Nb3W (R-3m, rhombohedral), neutral vacancy on the Nb sublattice, 32-atom cell; r²SCAN; electronic density of states near the Fermi level (within about 0.4 eV): 1.019 states/eV per atom
PtPd3P (C2/m, monoclinic), Ag-on-Pt substitution, 1 in 6; SG4 (remark: doubtful: it includes the strain energy of another functional's geometry); ΔE_sub: 0.55 eV
Ti2ZrMoSe8 (C2/m, monoclinic); rVV10 (remark: doubtful: differences from other cells or methods may come from unequal k-meshes, smearings or other settings); spin polarisation in the vicinity of the Fermi level: 17.29 %
Sr2Zn3O5, (010) film, about 8 Å thick (on the ordered crystal's own axes), with Mg for the outermost Zn; HSE06; conduction band minimum below the vacuum level: 1.92 eV
beta′-Mg9Si5, Sb-on-Mg substitution (11-fold site), 1 in 18; HSE06; electronic density of states near the Fermi level (within about 0.4 eV): 0.106 states/eV per atom
Sr-åkermanite (strontium magnesium disilicate) (P-42_1m, tetragonal); HSE06; calculated band-gap energy: 6.31 eV; vs lab value: optical gap 7.0 eV (roughly, between 10 K and room temperature, from the excitation spectra of Eu²⁺)
MgHfTi2O7 (C2, monoclinic); r²SCAN; calculated widest band gap in the vicinity of the Fermi level: 4.285 eV; calculated gap between the highest occupied and lowest unoccupied levels: 4.285 eV
ordered ScTe0.5S0.5 (R3m, rhombohedral); LDA (remark: doubtful: the average over energy may be far from the value at the Fermi level itself, and can even change the other way); electronic density of states near the Fermi level (within about 0.4 eV): 0.401 states/eV per atom
Pt4Ni4Ga, (100) film, about 8 Å thick (on the ordered crystal's own axes), with Co for the outermost Ni; r²SCAN; WF: 4.67 eV
Ti2Cr2C3 (R-3m, rhombohedral); r²SCAN; lowest optical-branch frequency at the BZ center (negative for an imaginary mode): 59.59 1/cm
Sn4S3SeTe4 (Cm, monoclinic), neutral vacancy on the Sn sublattice (site 3 of 3), 48-atom cell, from the pure elements; r²SCAN; energy of formation: 0.96 eV
AgCu (R-3m, rhombohedral); WC; electronic density of states near the Fermi level (within about 0.2 eV): 0.289 states/eV per atom; mean magnitude of the group velocity on the Fermi surface: 12.12 10⁵ m/s
Co2FeSi (Fm-3m), Zn substituting for Co, 1 in 16; HSE06; electronic density of states near the Fermi level (within about 0.4 eV): 0.156 states/eV per atom; spin polarisation in the vicinity of the Fermi level: 45.38 %; net μ_spin per cell: 47.23 μ_B; maximum atom-resolved spin moment: 3.341 μ_B
IrNi7 (Fm-3m, cubic), Ru-on-Ir substitution, 1 in 4; PET-OMat-S (machine-learned potential); ΔE_sub: 0.52 eV
K3Ir2O6 (R-3, rhombohedral), Rb-on-K substitution, 1 in 12; r²SCAN; ΔE_sub: 0.14 eV
Sr2N2Cl (C2/c, monoclinic); PET-OMat-S (machine-learned potential); K_0: 40 GPa
ordered Sc0.5In0.5N (Pmc2_1, orthorhombic); GGA-PBEsol; average volume per atom: 14.8 Å³ per atom
In3Al2NP4(010) (Cm, monoclinic), 3.9 Å film; HSE12+SOC; conduction band minimum below the vacuum level: 3.22 eV
Fe3As(0001) (P6_3/mmc, hexagonal), 6.3 Å film; r2SCAN+rVV10 (remark: doubtful: it includes the strain energy of another functional's geometry); surface energy σ: 1.61 J m⁻²
orthorhombic ruthenium diboride, Mg-on-Ru substitution, 1 in 8; rev-vdW-DF2; electronic density of states near the Fermi level (within about 0.4 eV): 0.263 states/eV per atom
CuAu-ordered copper aluminum disulfide, O-on-S substitution, 1 in 32; GGA-PBEsol; calculated widest band gap in the vicinity of the Fermi level: 1.371 eV; calculated gap between the highest occupied and lowest unoccupied levels: 1.371 eV; vs lab value: undoped CuAlS2 (I-42d): band gap 3.49 eV (300 K, optical)
Y3CuAl5(10-10) (P-62m, hexagonal), 18.1 Å film; HSE06; electronic density of states near the Fermi level (within about 0.2 eV): 0.327 states/eV per atom
MgZn2O3 (Cc, monoclinic), N-on-O substitution (site 1 of 3), 1 in 18; HSE06; calculated gap between the highest occupied and lowest unoccupied levels: 1.979 eV; net μ_spin per cell: 1 μ_B; maximum atom-resolved spin moment: 0.663 μ_B
calcium peroxide(100) (Pna2_1, orthorhombic), 10.5 Å film; PBEsol+D3(BJ) (remark: doubtful: it includes the strain energy of another functional's geometry); surface energy σ: 1.60 J m⁻²
RhCu4Al5(110) (P4/m, tetragonal), 4.6 Å film; HSE06; electronic density of states near the Fermi level (within about 0.2 eV): 0.377 states/eV per atom
Cd4HgZn3Se8 (Cm, monoclinic), neutral Cd-on-Zn antisite defect (site 1 of 3), 32-atom cell, from the pure elements; r2SCAN+SOC (remark: doubtful: it includes the strain energy of another functional's geometry); energy of formation: 0.15 eV
IrRhNi2Al4(11-20) (R-3m, rhombohedral), 6.2 Å film; r2SCAN+rVV10; WF: 4.99 eV
RuAl6Si2 (P-62m, hexagonal); MS1; electronic density of states near the Fermi level (within about 0.2 eV): 0.287 states/eV per atom
Ga2NP (Cm), neutral Ga-on-P antisite (site 2 of 2), 32-atom cell; r²SCAN; mean radial displacement of the defect's first coordination shell (positive outward): 0.028 Å; maximum host-atom displacement: 0.409 Å
Sr2CaAu2 (P4/mbm, tetragonal), neutral vacancy on the Au sublattice, 40-atom cell, from the pure elements; MS-B86bl (remark: doubtful: it includes the strain energy of another functional's geometry); energy of formation: 1.63 eV
CaNiIn2, (001) film, about 8 Å thick, with Sn for the outermost In; HSE06; WF: 4.20 eV
orthorhombic copper germanium selenide (Imm2, orthorhombic), Cl-on-Se substitution (next to 3 Cu and 1 Ge), 1 in 15; optB88-vdW; electronic density of states near the Fermi level (within about 0.4 eV): 0.297 states/eV per atom